Simulation summary

1. W2MoCrN4 (P3m1), ε_biax = +2% in the (10-10) plane: LDA (VWN) (remark: doubtful) average DOS within approximately ±0.2 eV of the Fermi level 0.502 states/eV per atom
2. AlBN2 (Pmm2), pressure: 1.5 GPa: GLLB-SC (remark: doubtful) hole eff. mass (directional harmonic avg.) 1.132 m_e
3. YSc3Al2N6 (Cm), -1.5% uniaxial strain along [001]: PBE cell volume per atom 11.4 A^3/atom
4. Ba2SrSn3O9 (P4/mmm), fixed Ba2SrTi3O9 cell: PBEsol conduction-band effective mass 0.25 m_e
5. cubic InP (F-43m): LAK Hill-averaged Poisson ratio 0.272, HV (empirical estimate) 5.490 GPa, polycrystalline longitudinal elastic wave velocity vl 5.062 km s⁻¹, S-wave velocity of the polycrystalline material 2.831 km s⁻¹, ΘD (elastic) 314.0 K; vs experiment: Poisson's ratio 0.36, Knoop hardness 535 kgf/mm², or 5.25 GPa (sphalerite, H15 load), longitudinal speed of sound 5.13 km/s (zincblende, 300 K), transverse speed of sound 3.1 km/s, Debye temperature 321 K
6. Zr2S3Se, freestanding sheet: HSE06 theoretical band-gap energy 1.79 eV
7. tetragonal LaNbO4, biaxially strained by +2% in the (001) plane, cell otherwise fixed: PBE theoretical band-gap energy 4.09 eV; vs experiment: LaNbO4 (C2/c): optical gap 4.35 eV (from a fit that allows for excitons, at an unstated temperature, by diffuse reflectance, on a powder)
8. Ge4N4OS (Cm), uniaxial strain ∥ [010]: -2%: HSE06@PBE theoretical minimum direct band gap 4.223 eV